Simulation summary

Compound, Symmetry, System, Theory, Remark, Result, experiment
SnGaMg4, P4/mmm, -, rMS-RPBEl, -, density of states within about 0.2 eV of the Fermi level 0.355 states/eV per atom, -
cubic lithium bismuthide, -, -, HSE06@PBE, -, theoretical band gap 0.81 eV, band gap 0.7 eV (thermal gap)
InGaAs2, P3m1, -, GGA-PBEsol, -, volume 25.4 Å³/atom, -
In4HfO8, C2/m, -, MACE-MPA-0 (machine-learned potential), -, bulk modulus 118 GPa, -
half-Heusler titanium cobalt antimonide, F-43m, +1.5% equibiaxial strain in (001), r²SCAN, -, "energy relative to the unstrained cell 6.826 meV/atom; mean in-plane stress, positive in tension 4.612 GPa", -
Al7Ni, Fm-3m, -, PET-OMat-S (machine-learned potential), -, bulk modulus 90 GPa, -
MgGeSe2, P-3m1, -, SCAN, -, mean electron mass 0.17 m_e, -
W2GaC, P63/mmc, at 4.5 GPa, MACE-MPA-0 (machine-learned potential), without LO-TO splitting, top optical phonon 416 cm-1, -
AlB2-type titanium diboride, -, -, r²SCAN+D3(BJ)-ATM, doubtful, Drude plasma energy (along c) 3.531 eV, -
Ti5WCu2, I4/mmm, -, r²SCAN, -, density of states within about 0.2 eV of the Fermi level 1.236 states/eV per atom, -
CaK2Br4, C2/m, -, r²SCAN, -, volume 33.8 Å³/atom, -
In3Sc4N7, R-3m, -, DD-PBE0+SOC, -, theoretical smallest direct gap 1.712 eV, -
AlInMgO4, R3m, -, r²SCAN50, -, theoretical smallest direct gap 7.907 eV, -
SBN50, P2/m, -, PBE0-1/3, -, theoretical band gap 5.72 eV, "Sr0.5Ba0.5Nb2O6 (tetragonal tungsten bronze, P4bm): band gap 3.26 eV (ceramic, spectroscopic ellipsometry)"
Zn2InNi2Ca, P-3m1, in the CaNi2AgZn2 lattice, HSE03, -, lowest optical phonon at the zone centre (negative if imaginary) 96.71 cm⁻¹, -
Sc2SeI4, I4/mmm, -, GGA-PBEsol, -, energy of formation -0.44 eV/atom, -
PbCo2La2Si, P4mm, -, GGA-PBEsol, -, density of states within about 0.2 eV of the Fermi level 0.665 states/eV per atom; spin polarisation near the Fermi level 16.76 %; shear modulus (Hill average) 26.09 GPa; Young's modulus (Hill average) 69.14 GPa; elastic constant C11 121.1 GPa; elastic constant C12 42.69 GPa, -
vanadium diphosphide, C2/m, +0.8% uniaxial deformation along [001], GGA-PBEsol, without LO-TO splitting, top optical phonon 458 cm-1, -
solid hydrogen peroxide (HO), P41212, at 8 GPa, HSE06+D3, -, lattice constant a 3.729 Å; lattice constant c 7.233 Å; density 2.246 g/cm³; mean distance to the nearest neighbour 0.999 Å; shortest distance from H to its first shell of neighbours 0.999 Å; longest distance from H to its first shell of neighbours 0.999 Å, "HO (P41212) at ambient pressure: a = 4.004, c = 7.832 Å (single crystal, 110 K, neutron diffraction); HO (solid, P41212) at ambient pressure: density 1.71 g/cm³"
Nb4N5, I4/m, -, GGA-PBEsol, -, density of states within about 0.2 eV of the Fermi level 0.209 states/eV per atom, -
ZrS2Br2, C2/m, -1% biaxial strain in the (001) plane, PBE0-1/3, -, theoretical band gap 3.71 eV, -
TiSc7, P-6m2, -, r²SCAN, -, volume 23.8 Å³/atom, -
Li2KSbSe2S2, Fmm2, -, PET-OMat-S (machine-learned potential), -, volume 26.6 Å³/atom, -
GaLuTe3, Cmc2_1, in the ScGaTe3 lattice, BEEF-vdW, -, theoretical band gap 0.40 eV, -